Simulation summary

Task: estimate the WC result for In2GaAlO6 (R3).
Answer: average volume per atom 10.8 Å³/atom

Task: estimate the DFT-PBEsol result for Ga2AlBN2As2 (Pm) ((1+1) SL).
Answer: formation energy from the elements -0.21 eV atom⁻¹

Task: estimate the DFT-PBE result for Mn2RhCo (Fm-3m).
Answer: density of electronic states g(E) within roughly 0.4 eV on either side of the Fermi level 0.723 states/eV per atom, near-E_F spin polarization 70.70 % and largest local spin magnetic moment μ_spin 3.001 Bohr magnetons

Q: What does DFT-PBE give for HfGeSi4C6 (P3m1) ((1+1) SL)?
A: The electron effective mass is 0.94 m_e.

Q: What does r2SCAN+rVV10 give for WMoSeSTe2 (P3m1) ((1+1) SL)?
A: The electron effective mass is 0.86 m_e.

Task: estimate the DFT (LDA) result for HfZrV2Re2 (Imm2) ((1+1) SL).
Answer: density of electronic states g(E) within roughly 0.4 eV on either side of the Fermi level 0.647 states/eV per atom

Task: estimate the r2SCAN+rVV10 result for a 2D slab of MoSTe.
Answer: calculated energy gap 1.12 eV

Q: What does PET-MAD-S 1.6+D3(BJ) (machine-learned potential) give for NaBiTeSe (P3m1) ((4+4) SL)?
A: The formation energy from the elements is -0.55 eV atom⁻¹.

Task: estimate the PET-MAD-S 1.6 (machine-learned potential) result for TaWMo4 (Cmmm) ((1+1) SL).
Answer: B_0 185 GPa

Q: What does DFT-PBE give for NiWNb2Mo4 (P4/nmm) ((2+2) SL)?
A: The average volume per atom is 15.8 Å³/atom.

Q: What does DFT (r2SCAN) give for NaLiTeSe (P3m1) ((2+2) SL)?
A: The formation energy from the elements is -0.87 eV atom⁻¹.

Task: estimate the SevenNet-l3i5+D3(BJ) (machine-learned potential) result for Sc2TaNbO8 (Cmmm) ((1+1) SL).
Answer: G_VRH 83.46 GPa and VRH Young's modulus 219.6 GPa

Q: What does DFT (LDA) give for a sheet of CdCl2?
A: The ionization potential is 8.14 eV.

Task: estimate the DFT (r2SCAN) result for Mo3Ir (Pm-3n).
Answer: average volume per atom 15.4 Å³/atom

Q: What does DFT (r2SCAN) give for Cs2CdPbBr6 (P4/mmm) ((2+2) SL)?
A: The formation energy from the elements is -1.58 eV atom⁻¹.

Q: What does SCAN give for PbSnF2I2 (P4mm) (remark: doubtful: it includes the strain energy of another functional's geometry)?
A: The formation energy from the elements is -1.55 eV atom⁻¹.

Q: What does DFT (LDA) give for FeCoPdPtB4 (Pm) ((1+1) SL)?
A: The average nearest-neighbor distance around Pt (CN = 4) is 2.215 Å and the average nearest-neighbor distance around Pd (CN = 4) is 2.217 Å.

When Li (P63/mmc) is measured, the volume is 21.34 Å³/atom (78 K, diffraction).
Task: estimate the DFT-PBEsol result for hcp Li (P63/mmc).
Answer: average volume per atom 20.1 Å³/atom

Q: What does DFT (LDA) give for BaSrPt2As2 (P-3m1) ((3+3) SL) (remark: doubtful: differences from other cells or methods may come from unequal k-meshes, smearings or other settings)?
A: The density of electronic states g(E) within roughly 0.4 eV on either side of the Fermi level is 0.564 states/eV per atom.

Q: What does HSEsol give for a sheet of SnS2 (two layers, turned 180°, S over S)?
A: The calculated minimum direct band gap is 2.508 eV.

Task: estimate the DFT-PBEsol result for IrPtCo2Si4 (Pm) (1 + 1 superlattice) (remark: doubtful: it includes the strain energy of another functional's geometry).
Answer: formation energy from the elements -0.68 eV atom⁻¹

Q: What does rSCAN give for TaNbSeSTe2 (P3m1) ((1+1) SL)?
A: The calculated energy gap is 0.00 eV.

Task: estimate the DFT-PBEsol result for Na6BiP (P-6m2) (1 + 1 superlattice).
Answer: average volume per atom 26.7 Å³/atom

Task: estimate the DFT-PBEsol result for BaSrPt2Al2 (Pmm2) ((1+1) SL).
Answer: average volume per atom 25.5 Å³/atom

Q: What does PBE+D3(BJ) give for In2Ga2P2BiSb (P3m1) ((1+1) SL)?
A: The density of electronic states g(E) within roughly 0.4 eV on either side of the Fermi level is 0.241 states/eV per atom.

Q: What does DFT-PBE give for BaTaO3 (Pm-3m) (remark: doubtful: it includes the strain energy of another functional's geometry)?
A: The formation energy from the elements is -2.99 eV atom⁻¹.

Q: What does SevenNet-0 (machine-learned potential) give for PdNiGeSi (Pmm2)?
A: The B_0 is 177 GPa.

Q: What does DFT-PBE give for AuSb4 (Ccce)?
A: The average volume per atom is 27.6 Å³/atom.

Task: estimate the DFT (LDA) result for a sheet of BiSbSeTe2 (remark: doubtful).
Answer: ionization potential 5.41 eV

Q: What does DFT-PBEsol give for CoPdNi (P3m1)?
A: The calculated energy gap is 0.00 eV.

Task: estimate the MACE-MPA-0+D3(BJ) (machine-learned potential) result for KLaHfSnO6 (P4/mmm) ((2+2) SL).
Answer: G_VRH 88.65 GPa, VRH Young's modulus 225.5 GPa, elastic stiffness constant C11 304.6 GPa, elastic stiffness constant C12 79.68 GPa, elastic stiffness constant C13 99.33 GPa and elastic stiffness constant C33 320.4 GPa

Task: estimate the DFT-PBEsol result for Co2Zn2O2TeSe (P3m1) ((2+2) SL) (remark: doubtful: the average over energy may be far from the value at the Fermi level itself, and can even change the other way).
Answer: density of electronic states g(E) within roughly 0.4 eV on either side of the Fermi level 0.688 states/eV per atom